First-principles data

[WC] Ni2SbSc [No. 225], Ga substituting for Sb, 1 out of 8 (remark: doubtful: it includes the strain energy of another functional's geometry): substitution energy = -0.14 eV
[DFT (r2SCAN)] tetragonal strontium hafnate [No. 140], Sc substituting for Sr, 1 out of 6: lattice constant a = 5.694 Å, lattice constant c = 8.286 Å, change in volume per atom = -1.804 %
[DFT (r2SCAN)] MgCd2Sn2Se5 [Cm], neutral Se vacancy (next to 3 Cd and 3 Mg), 30-atom cell, from the pure elements: formation energy = 2.86 eV
[r2SCAN+D3(BJ)-ATM] Sn4Sr3Zn2 [No. 12]: volume = 27.9 Å³ per atom
[DFT (PBEsol)] Al2NiTa, (110)-oriented slab, thickness ≈ 8 Å, indices referred to the ordered cell: density of states within about 0.2 eV of the Fermi level = 0.508 states/eV per atom
[r2SCAN+SOC] In2Pt3 [No. 194], Hf substituting for In (site 2 of 3), 1 out of 16: density of states within about 0.4 eV of the Fermi level = 0.257 states/eV per atom
[vdW-DF-C09] (101) lanthanum tantalate surface [No. 88], 9.7 Å thick film: computed smallest direct gap = 4.324 eV
[HSE12s] Pt5Cu [C2/m], (100) surface, 11.6 Å film: work function = 5.91 eV
[rVV10] ordered MoS1.4Se0.2Te0.4 [No. 8]: computed band gap = 0.72 eV
[MACE-MPA-0 (machine-learned potential)] Sc5Co2As [Fmmm], neutral As-on-Co antisite, 32-atom cell, from the pure elements: formation energy = -1.81 eV
[DFT (PBEsol)] (100) gallium diiodide surface [No. 5], 16.5 Å thick film: electron affinity = 4.01 eV
[hybrid DFT (HSE06)] (110) Ir4ScY3 surface [No. 123], 11.6 Å thick film: work function = 3.69 eV
[rMS-RPBEl] Mg3Ge2 [P43212], (101) surface, 9.9 Å film: density of states within about 0.2 eV of the Fermi level = 0.233 states/eV per atom
[hybrid DFT (HSE06)] SeSi3Te4Y8 [No. 166], neutral C interstitial defect, supercell size: 32 atoms: density of states within about 0.4 eV of the Fermi level = 0.241 states/eV per atom
[DFT (r2SCAN)] As2Os3 [No. 164]: density of states within about 0.4 eV of the Fermi level = 0.660 states/eV per atom
[MACE-MPA-0 (machine-learned potential)] Co3Fe5Ta8V8 [No. 89]: volume = 14.1 Å³ per atom
[DFT (LDA)] (10-10) As2In2Mg surface [No. 194], 10.5 Å thick film (remark: doubtful: it includes the strain energy of another functional's geometry): surface energy = 1.09 J/m²
[DFT (r2SCAN)] CaIr4Y [No. 216], neutral antisite Ir on the Y sublattice, 24-atom supercell, elemental reference states: formation energy = 4.62 eV
[DFT (r2SCAN)] wolframite-type zinc molybdate, Cu substituting for Zn, 1 out of 4: lattice constant a = 4.669 Å, lattice constant b = 5.775 Å, lattice constant c = 4.844 Å, mean distance from the doped site to its 6 nearest neighbours = 2.080 Å, change in volume per atom = -0.141 %
[HISS+SOC] (110) Cs2F6RbSc surface [No. 225], 9.9 Å thick film: electron affinity = 1.42 eV
[optB88-vdW] Ca2In2Bi3 [C2/m], (001) surface, 10.5 Å film: work function = 4.13 eV
[HSE06@PBE] 2H-tungsten disulfide, isolated sheet, 3 ML: computed band gap = 1.74 eV [measured: WS2 (2H monolayer, P63/mmc): optical gap = 2.02 eV (monolayer, film, 80 K, photoluminescence)]
[hybrid DFT (HSE06)] ordered CdSe0.5Te0.5 [No. 122]: computed band gap = 1.42 eV
[r2SCAN+SOC] GeSe2Te3Y6 [No. 12]: density of states within about 0.4 eV of the Fermi level = 0.394 states/eV per atom
[r2SCAN+rVV10] CuPt7 [No. 225], Ni substituting for Pt (next to 12 Pt), 1 out of 28: substitution energy = -0.05 eV
[DFT (PBEsol)] (110) Cr4Ni5Rh4 surface [No. 87], 6.5 Å thick film: density of states within about 0.2 eV of the Fermi level = 1.377 states/eV per atom, spin polarisation near the Fermi level = 24.41 %, largest spin moment on one atom = 2.494 μB
[SevenNet-l3i5 (machine-learned potential)] Ti4AgZn [P4/mmm]: volume = 16.9 Å³ per atom
[EV93] I4In2RbTl [No. 10]: computed widest gap near the Fermi level = 2.500 eV, computed gap between filled and empty levels = 2.500 eV
[DFT (r2SCAN)] Sb5Sr8Te [No. 82], neutral missing Sr atom (site 1 of 2), 28-atom supercell, elemental reference states: formation energy = 3.83 eV
[hybrid DFT (HSE06)] In10Sn4Bi [I4/m], neutral In vacancy (10-fold site), 30-atom cell (remark: doubtful): density of states within about 0.4 eV of the Fermi level = 0.331 states/eV per atom
[r2SCAN+D3(BJ)] 1T'-TaTe2 [C2/m], Sn substituting for Te (site 1 of 3), 8.33% Sn: lattice constant a = 14.67 Å, lattice constant b = 3.636 Å, lattice constant c = 9.366 Å, mean distance from the doped site to its 3 nearest neighbours = 2.881 Å, change in volume per atom = -2.179 %
[MACE-MPA-0 (machine-learned potential)] AsCoHf [No. 62], neutral H interstitial defect, 24-atom supercell, elemental reference states: formation energy = 0.31 eV